{"formula": "wurtzite InP", "sg": "P63mc, hexagonal", "xc": "PET-MAD-S 1.6+D3(BJ) (machine-learned potential)", "lowest zone-centre optic mode frequency (negative when imaginary) [cm-1]": 52.57}
{"formula": "ordered In1.5Al0.5O3", "sg": "R3, rhombohedral", "case": "(0001) biaxial strain, ε∥ = +2.4%, ε⊥ = 0", "xc": "DFT (PBE)", "mean nearest-neighbour distance [Å]": 2.053, "shortest O–X distance (X in the first shell) [Å]": 1.971, "d_max from O to its first coordination shell [Å]": 2.355}
{"formula": "NbTi3Si2Ge2", "sg": "Pmm2, orthorhombic", "xc": "r2SCAN meta-GGA", "V/N [Å³ per atom]": 15.7}
{"formula": "LuBiAl2O6 (lutetium bismuth aluminum oxide)", "sg": "R3, rhombohedral", "case": "+2.4% biaxial strain parallel to (0001)", "xc": "SevenNet-0 (machine-learned potential)", "energy relative to the unstrained structure [meV atom⁻¹]": 15.06, "⟨σ∥⟩ (tension positive) [GPa]": 9.161}
{"formula": "CdZn2S3 (cadmium zinc sulfide)", "sg": "Imm2, orthorhombic", "case": "+1% biaxial strain parallel to (100)", "xc": "Stillinger-Weber (force field)", "V/N [Å³ per atom]": 21.6}
{"formula": "LaYAl2O6 (lanthanum yttrium aluminum oxide)", "sg": "I-42m, tetragonal", "case": "ε_[001] = -1%, uniaxial", "xc": "DFT (PBEsol)", "mean lateral strain ε_lat [%]": 0.315}
{"formula": "ordered W0.75Mo0.25S2", "sg": "P-6m2, hexagonal", "case": "-1.2% biaxial strain parallel to (0001)", "xc": "PBE+D3(BJ)", "a [Å]": 3.114, "lattice parameter c [Å]": 24.33, "calculated density [g/cm³]": 7.345, "mean nearest-neighbour distance [Å]": 2.398, "shortest Mo–X distance (X in the first shell) [Å]": 2.392, "d_max from Mo to its first coordination shell [Å]": 2.392}
{"formula": "ReSSe", "sg": "R3m, rhombohedral", "xc": "optB88-vdW", "lowest zone-centre optic mode frequency (negative when imaginary) [cm-1]": 161.2}
{"formula": "MgSc2PbO6 (magnesium scandium lead oxide)", "sg": "Imm2, orthorhombic", "xc": "DFT (PBE)", "harmonic average of the effective mass of holes over crystal directions [mₑ]": 1.107}
{"formula": "ordered GaSb0.25As0.75", "sg": "P-43m, cubic", "xc": "PBE+D3(BJ)", "remark": "doubtful", "empirically predicted hardness HV [GPa]": 5.452, "longitudinal sound velocity vl (polycrystalline) [km s⁻¹]": 4.545, "shear sound speed (polycrystalline) [km s⁻¹]": 2.617, "Debye temperature from elastic constants [K]": 297.4}
{"formula": "Sc2O3 (scandium oxide)", "sg": "R3m, rhombohedral", "experiment": "Sc2O3 (Ia-3): highest zone-centre phonon 669 cm⁻¹ (powder, Raman)", "xc": "SevenNet-l3i5+D3(BJ) (machine-learned potential)", "remark": "without LO-TO splitting", "highest-frequency Γ mode without LO–TO splitting [cm-1]": 610}
{"formula": "ordered W0.75Mo0.25Se2", "sg": "P-6m2, hexagonal", "case": "+0.5% biaxial strain parallel to (0001)", "xc": "PBE+D3(BJ)", "lattice strain perpendicular to the (0001) planes [%]": -0.193}
{"formula": "tetragonal LaOCl", "sg": "P4/nmm", "xc": "DFT (PBEsol)", "calculated band gap [eV]": 3.99}
{"formula": "HfNb3Si4 (hafnium niobium silicide)", "sg": "Pm, monoclinic", "xc": "DFT-LDA", "V/N [Å³ per atom]": 15.2}
{"formula": "LiInTe2 (lithium indium telluride)", "sg": "P-4m2, tetragonal", "xc": "DFT (PBE)", "ΔHf [eV atom⁻¹]": -0.63}
{"formula": "In4AsN3", "sg": "P-43m, cubic", "case": "ε_[111] = +1.5%, uniaxial", "xc": "PET-MAD-S 1.6 (machine-learned potential)", "V/N [Å³ per atom]": 18.5}